Calculated properties

- Ni2MnFe in Pmmm, (3,3) superlattice: PET-OMat-S (machine-learned potential) (remark: doubtful: it relaxed to a cell whose proportions differ from the given one's by over 8%) atomic volume 11.7 Å³ per atom
- LaAuIn3 in I4mm: DFT (r2SCAN) atomic volume 25.5 Å³ per atom
- TiNbMoCu in Pmmm, 1 + 1 superlattice: PET-OMat-S (machine-learned potential) atomic volume 15.7 Å³ per atom
- GdVO4 in I41/amd: DFT (r2SCAN) atomic volume 13.8 Å³ per atom [experiment: volume 13.86 Å³/atom (293 K, diffraction)]
- dimanganese nitride in Pnnm: SevenNet-0 (machine-learned potential) atomic volume 9.9 Å³ per atom
- TaRu in P4/nmm: DFT (PBEsol) atomic volume 15.7 Å³ per atom [experiment: TaRu (P4/mmm): volume 15.79 Å³/atom (diffraction)]
- Fe2PtPdSiGe in P4mm, (1,1) superlattice: MS0 atomic volume 13.3 Å³ per atom
- molybdenum phosphide in P6_3/mmc: DFT-LDA atomic volume 13.9 Å³ per atom [experiment: MoP (P-6m2): volume 14.35 Å³/atom (diffraction)]